Computed values

With rigid-ion Morse (force field), we obtain for monoclinic CoZn2O3 [Cm] a mean atomic volume of 11.8 Å^3/atom.

Experimentally, YNbO4 (C2/c) has a volume of 12.22 Å³/atom (diffraction). Calculations on YNbO4 [Cmmm] with r²SCAN yield a mean atomic volume of 13.3 Å^3/atom.

Calculations on trigonal TiSSe [P-3m1] with GFN1-xTB (tight binding) (remark: doubtful: it relaxed to a cell whose proportions differ from the given one's by over 8%) yield a mean atomic volume of 18.2 Å^3/atom.

Calculations on monoclinic YNb [Cm] with PBE yield a mean atomic volume of 24.6 Å^3/atom.

Calculations on cubic InAgO [F-43m] with SevenNet-0 (machine-learned potential) yield a mean atomic volume of 16.4 Å^3/atom.

With rigid-ion Morse (force field), we obtain for orthorhombic MgZn3O4 [Pmc21] (Pmc21 site ordering, fraction of unlike pairs = 33%) a mean atomic volume of 11.7 Å^3/atom.

Calculations on orthorhombic Mo4IrPt2Ag [Pmm2] (biaxially strained by +1.5% in the (001) plane) with r²SCAN+rVV10 yield a mean atomic volume of 15.5 Å^3/atom.

Calculations on tetragonal YLuAl2O6 [I-42m] with MACE-MPA-0+D3(BJ) (machine-learned potential) yield a mean atomic volume of 9.9 Å^3/atom.

With PET-OMat-S (machine-learned potential), we obtain for NiPdRh4S8 [F-43m] (+1.2% biaxial strain in the (001) plane) a mean atomic volume of 17.1 Å^3/atom.

Measurements on unstrained Na2In2GeS6 (Cc) find a volume of 25.07 Å³/atom (293 K, diffraction). With PBEsol, we obtain for Na2In2GeS6 [Cc] (+1.6% uniaxial strain along [001]) a mean atomic volume of 25.3 Å^3/atom.

In the lab, Pt (Fm-3m) shows a volume of 15.09 Å³/atom (diffraction). With EAM (force field), we obtain for hcp platinum a mean atomic volume of 15.2 Å^3/atom.

In the lab, NbN (Fm-3m) shows a volume of 10.52 Å³/atom (diffraction). Calculations on hexagonal NbN (niobium mononitride) [P63mc] with AM05 yield a mean atomic volume of 13.1 Å^3/atom.

Calculations on trigonal RuCo [P3m1] (+0.8% strain applied along the [0001] axis) with MACE-MPA-0 (machine-learned potential) yield a mean atomic volume of 12.7 Å^3/atom.

With PBE+D4, we obtain for rhombohedral Al2PAs [R3m] (-1.5% strain applied along the [11-20] axis) a mean atomic volume of 21.3 Å^3/atom.

Calculations on trigonal Cd3MgSe3Te [P3m1] with PBEsol yield a mean atomic volume of 29.4 Å^3/atom.

Calculations on monoclinic Zr2PtNiSi4 [Pm] with PBEsol yield a mean atomic volume of 14.8 Å^3/atom.

Calculations on tetragonal TiRh2Al [P4/mmm] with LDA yield a mean atomic volume of 13.6 Å^3/atom.

Calculations on rhombohedral Zr2Rh4AlSb [R-3m] (biaxially strained by +1% in the (0001) plane) with PBEsol yield a mean atomic volume of 16.3 Å^3/atom.

Calculations on trigonal NiCuAl3 [P3m1] with PET-OMAD-S (machine-learned potential) yield a mean atomic volume of 13.9 Å^3/atom.

With PBE+U, we obtain for hexagonal K3FeCo2F9 [P63/mmc] a mean atomic volume of 14.9 Å^3/atom.

Calculations on Ti3AlN [Pm-3m] (+3% uniaxial strain along [110]) with SevenNet-l3i5 (machine-learned potential) yield a mean atomic volume of 14.2 Å^3/atom.

Calculations on Ru4Pd [P-3m1] with PBE yield a mean atomic volume of 14.1 Å^3/atom.

Calculations on hexagonal Ti3Co3GeSi2 [P-62m] (at a pressure of 3 GPa) with LDA yield a mean atomic volume of 12.3 Å^3/atom.

Experiment gives unstrained K2PO3F (Pnma) a volume of 16.29 Å³/atom (diffraction). Calculations on orthorhombic K2PO3F (dipotassium monofluorophosphate) [Pnma] (+1.2% strain applied along the [100] axis) with PBEsol yield a mean atomic volume of 16.3 Å^3/atom.